Computed values

HSE06+D3(BJ) predicts that a 2D sheet of Hf$_{2}$Ti$_{2}$VSe$_{10}$ (space group C2/m) (layer number N = 1) has a largest local spin magnetic moment μ$_{spin}$ of 1.779 μ_B.

GGA-PBEsol predicts that FeCuBi$_{2}$O$_{6}$ (space group R3) (remark: not the ground state) has a largest local spin magnetic moment μ$_{spin}$ of 2.053 μ_B.

optB88-vdW predicts that Sr$_{2}$MnS$_{2}$F$_{2}$ (space group P-4m2) has a largest local spin magnetic moment μ$_{spin}$ of 4.071 μ_B.

GGA-PBEsol gives NiWO$_{4}$ (space group P2$_{1}$/c) a largest local spin magnetic moment μ$_{spin}$ of 1.469 μ_B. In the lab, NiWO4 (P2/c) shows an ordered moment of 2.25 μB (for Ni, by neutron diffraction, on a single crystal).

r²SCAN predicts that the (11-20) surface of Sr2FeAuO6 (space group R-3) (5.6 Å film) (remark: not the ground state) has a largest local spin magnetic moment μ$_{spin}$ of 2.401 μ_B.

HSE predicts that the (110) CsUAgSe$_{3}$ surface (space group Cmcm) (4.0 Å slab) has a largest local spin magnetic moment μ$_{spin}$ of 2.029 μ_B.

r2SCAN+rVV10 gives the (100) surface of BaTiNiAs2 (space group I-4m2) (12.0 Å film) a largest local spin magnetic moment μ$_{spin}$ of 0.650 μ_B.

HSE12s gives BaFeO$_{6}$I (space group P312) (remark: not the ground state) a largest local spin magnetic moment μ$_{spin}$ of 4.289 μ_B.

r²SCAN gives copper incorporated on the cobalt sublattice (CuCo) in LaCoAs$_{2}$ (space group C2/m) (sublattice concentration 1/8) a largest local spin magnetic moment μ$_{spin}$ of 1.292 μ_B.

LDA gives PbCo2F6 (space group P-31m) a largest local spin magnetic moment μ$_{spin}$ of 2.595 μ_B.

r²SCAN predicts that ZrSc3Co8Al4 (space group Pm-3m) has a largest local spin magnetic moment μ$_{spin}$ of 0.799 μ_B, an excess enthalpy over a mechanical mixture of Pm-3m ZrCo$_{2}$Al and Pm-3m ScCo$_{2}$Al of -0.110 meV per atom, a Poisson's ratio from the Hill-averaged bulk and shear moduli of 0.263, an isotropic aggregate V$_{P}$ of 6.316 km s⁻¹, a shear sound speed (polycrystalline) of 3.582 km s⁻¹ and a Debye temperature Θ$_{D}$ from the average sound velocity of 498.7 K.

r2SCAN+D4 predicts that a neutral potassium vacancy defect (VK) in RbKAuSb (space group P2$_{1}$/m) (supercell of 32 atoms) (remark: doubtful: the result may have an error that comes from the set-up or the analysis) has a largest local spin magnetic moment μ$_{spin}$ of 0.091 μ_B.

r2SCAN+rVV10 gives MgCoF5 (space group C2/c) (remark: not the ground state) a largest local spin magnetic moment μ$_{spin}$ of 3.187 μ_B.

r²SCAN predicts that the (110) TiMnIrGe surface (space group F-43m) (6.3 Å slab) (remark: doubtful) has a largest local spin magnetic moment μ$_{spin}$ of 3.712 μ_B.

HISS predicts that BaVSn$_{2}$F$_{8}$ (space group P-1) has a largest local spin magnetic moment μ$_{spin}$ of 2.450 μ_B.

r²SCAN predicts that the (001) HfVO$_{4}$ surface (space group P2$_{1}$/c) (9.7 Å slab) has a largest local spin magnetic moment μ$_{spin}$ of 0.827 μ_B.

HSE gives the (10-10) Y$_{2}$Fe$_{3}$Si surface (space group P6$_{3}$/mmc) (13.2 Å slab) (remark: doubtful: the result may have an error that comes from the set-up or the analysis) a largest local spin magnetic moment μ$_{spin}$ of 2.942 μ_B.

HSE gives the (110) surface of TiMnPtAl (space group F-43m) (8.5 Å film) a largest local spin magnetic moment μ$_{spin}$ of 4.420 μ_B.

optB88-vdW gives Fe2P2O7 (space group C2/m) a largest local spin magnetic moment μ$_{spin}$ of 3.644 μ_B.

GGA-PBEsol predicts that the (100) surface of CaVAs2O8 (space group C2/m) (4.0 Å film) has a largest local spin magnetic moment μ$_{spin}$ of 0.107 μ_B.

LDA (VWN) predicts that a 2D sheet of CdI2-type VBr$_{2}$ (space group P-3m1) (layer number N = 1) (remark: not the ground state) has a largest local spin magnetic moment μ$_{spin}$ of 2.599 μ_B.

r²SCAN gives niobium incorporated on the silicon sublattice (NbSi) in β-Si$_{3}$N$_{4}$ (space group P6$_{3}$/m) (Nb doping level: 4.17%) (remark: doubtful: differences from other cells or methods may come from unequal k-meshes, smearings or other settings) a largest local spin magnetic moment μ$_{spin}$ of 0.460 μ_B.

r²SCAN gives K$_{4}$NiO$_{4}$ (space group C2/m) a largest local spin magnetic moment μ$_{spin}$ of 0.964 μ_B.

HSE predicts that FeCu$_{4}$SeS$_{3}$ (space group Cm) has a largest local spin magnetic moment μ$_{spin}$ of 3.534 μ_B.